First-principles data

Crystal	Symmetry	System	experiment	Functional	Remark	net magnetization [μB/atom]
Sr2FeTaO6	Fm-3m	-	-	r²SCAN	-	0.5
UPd₂Ga₃ intermetallic	P6/mmm, hexagonal	-	-	HSE06	not the ground state	0.4
MnMo₇ intermetallic	P4/mmm, tetragonal	-	-	rVV10	-	0.2
VFe₂Ni₃ intermetallic	P4/mmm, tetragonal	+2.4% (001) biaxial strain, out-of-plane dimension fixed	-	PBEsol	-	1.1
MnK₂Cl₄Br₂	I4/mmm, tetragonal	uniaxial strain ε = +1.2% along [001]	-	PBEsol	-	0.3
BeMnSeTe	P3m1, trigonal	fixed ZnBeSeTe cell	-	HSE06	-	1.2
Nb5Mn4Co	P4/mmm	-	-	LDA	-	0.1
Mo₂Co₅Ni intermetallic	Amm2, orthorhombic	-	-	r²SCAN	-	0.4
sodium chromium disulfide	P3̄m1, trigonal	fixed NaCrSe₂ cell	-	HISS	-	0.8
barium niobium molybdenum oxide (Ba₂NbMoO₆)	Fm3̄m, cubic	20 GPa	-	MS-PBEl	not the ground state	0.0
Fe3NiSi4	R3	at 7.5 GPa	-	GAM	-	0.3
Pt₂Cu₂Mn intermetallic	R3̄m, rhombohedral	-	-	r2SCAN+rVV10	not the ground state	0.8
TiCo₃Pt₅ intermetallic	Imm2, orthorhombic	-	-	OFR2	-	0.6
alpha-Sr2CrO4	I4/mmm	spins up-up-down	-	PBEsol	-	0.1
D019 Co₃Mo	-	-	-	HSE06	doubtful	0.6
MnRhCoAl intermetallic	F4̄3m, cubic	-	-	r²SCAN	-	1.1
iron palladium aluminum carbide (Fe₂PdAlC)	P4/mmm, tetragonal	-	-	r²SCAN	-	0.9
Cr₅Fe₃ intermetallic	Cmmm, orthorhombic	-	-	mTASK	doubtful	0.5
EuNi4Sb2	P42/mnm	-	-	r²SCAN	-	1.0
TiNiCo₂ intermetallic	P4/mmm, tetragonal	-	-	mBEEF	doubtful	0.5
CuAu-type NiPt	-	-	NiPt (disordered, Fm-3m): saturation moment per atom = 0.25 μB (disordered, vibrating sample magnetometer)	SCAN	-	0.7
cesium titanium selenide (CsTiSe₂)	C2/c, monoclinic	(100)-plane biaxial strain: -3%	-	B3LYP	-	0.2
MnScAsO	P4/nmm, tetragonal	90° spin spiral	-	LDA	doubtful	0.0
AgCrP2S6	P2/c	+2.4% uniaxial strain along [001]	-	HSE12s	not the ground state	0.3
UPt₂Sn intermetallic	P6₃/mmc, hexagonal	+2.4% (0001) biaxial strain, out-of-plane dimension fixed	-	HSE06	-	0.6
Pd₆NiBi intermetallic	P4/mmm, tetragonal	under uniaxial strain of +2% in the [001] direction, other dimensions fixed	-	r²SCAN	-	0.3
manganese iron silicide (MnFe₂Si)	P4/mmm, tetragonal	magnetic configuration: parallel	MnFe2Si (Fm-3m): saturation moment per atom = 0.65 μB (magnetization)	PBEsol	-	0.8
HoPo	I4/mmm	+1% biaxial strain in the (001) plane	-	MS-PBEl	-	0.0
VReFe₄ intermetallic	F4̄3m, cubic	(001)-plane biaxial strain: -2%	-	LDA	-	0.5
strontium nickel oxide (Sr₃Ni₂O₅)	Immm, orthorhombic	-	-	SCAN+rVV10	-	0.0
Ni₂Fe intermetallic	P2/m, monoclinic	+3.6% [010]/[001] shear strain	unstrained Ni2Fe (alloy, Fm-3m): saturation moment per atom = 1.444 μB (2 K, SQUID)	PBEsol	-	1.3
CoPt3	Pm-3m	spins parallel	Co0.25Pt0.75 (Pm-3m): saturation moment per atom = 0.7 μB	LDA (VWN)	-	0.7